Calculated properties

compound & symmetry & case & functional & result & expt. \\
\hline
ScNi$_{2}$P$_{2}$ & I4/mmm, no. 139 & neutral $\mathrm{Ni_{Sc}}$, 25-atom supercell & DFT (PBEsol) & density of states within about 0.4 eV of the Fermi level 0.444 states/eV per atom & - \\
Ti5Si3 & P63/mcm & - & r2SCAN+D3(BJ)-ATM & density of states within about 0.4 eV of the Fermi level 0.624 states/eV per atom & - \\
IrSn$_{2}$ & Fm$\bar{3}$m, no. 225 & - & HSE03 & density of states within about 0.4 eV of the Fermi level 0.378 states/eV per atom & - \\
ScZrTiNbC4 & Imma & - & DFT (r2SCAN) & density of states within about 0.4 eV of the Fermi level 0.165 states/eV per atom; energy of mixing from ScZr2NbC4 and ScTi2NbC4 in the Imma structure 38.62 meV/atom & - \\
TaNbW2S8 & P3m1 & neutral Li interstitial, 36-atom cell & optPBE-vdW & density of states within about 0.4 eV of the Fermi level 0.464 states/eV per atom & - \\
211 MAX phase Ti$_{2}$AlC & - & $\mathrm{Pb_{Al}}$, 25% Pb-doped & hybrid DFT (HSE06) & density of states within about 0.4 eV of the Fermi level 0.263 states/eV per atom & - \\
Sc$_{2}$HfGa$_{5}$ & I4mm, no. 107 & - & DFT (PBEsol) & density of states within about 0.4 eV of the Fermi level 0.474 states/eV per atom & - \\
D022 niobium trialuminide & - & $\mathrm{Cd_{Nb}}$, 6.25% Cd-doped & hybrid DFT (HSE06) & density of states within about 0.4 eV of the Fermi level 0.156 states/eV per atom & - \\
L12-ordered Au$_{3}$Cu & - & - & DFT-LDA & density of states within about 0.4 eV of the Fermi level 0.263 states/eV per atom & - \\
Cu3Si & Pmmn & Ag substituting for Cu (site 1 of 2), 1 in 24 & HSE12 & density of states within about 0.4 eV of the Fermi level 0.202 states/eV per atom & - \\
L10 CoPt & P4/mmm & - & DFT (r2SCAN) & density of states within about 0.4 eV of the Fermi level 0.831 states/eV per atom; spin polarisation near the Fermi level -64.20 %; largest spin moment on one atom 2.170 μB & ordered moment = 1.7 μB (for Co, on a powder) \\
ZrIn$_{3}$ & I4/mmm, no. 139 & neutral $\mathrm{Vac_{Zr}}$, 36-atom supercell & DFT (PBEsol) & density of states within about 0.4 eV of the Fermi level 0.411 states/eV per atom & - \\
MnAl$_{6}$ & Cmcm, no. 63 & $\mathrm{Li_{Al}}$ (site 1 of 3), 1 in every 24 substituted & rMS-RPBEl & density of states within about 0.4 eV of the Fermi level 0.385 states/eV per atom & - \\
TiV$_{5}$Sb$_{2}$ & P$\bar{4}$m2, no. 115 & $\mathrm{Bi_{Sb}}$, 1 in every 8 substituted & optB88-vdW & density of states within about 0.4 eV of the Fermi level 1.158 states/eV per atom & - \\
Ca$_{2}$Cu$_{3}$O$_{5}$ & Cmmm, no. 65 & $\mathrm{Y_{Ca}}$, 1 in every 8 substituted & DFT (r2SCAN) & density of states within about 0.4 eV of the Fermi level 0.240 states/eV per atom & - \\
Sc$_{5}$PSe$_{4}$ & I4/m, no. 87 & $\mathrm{Cl_{Se}}$, 1 in every 12 substituted & HISS & density of states within about 0.4 eV of the Fermi level 0.306 states/eV per atom & - \\